DFT results

According to r2SCAN+D4, wolframite-type manganese(II) molybdate has a volume per atom of 11 Å³ per atom. In the lab, MnMoO4 (C2/m) shows a volume of 14.23 Å³/atom (diffraction).

At the vdW-DF2 level, cubic perovskite TlMnCl3 (Pm-3m) shows an a-axis lattice constant of 5.128 angstrom. In experiments on it, a = 5.004 Å (G0, cubic perovskite, 300 K).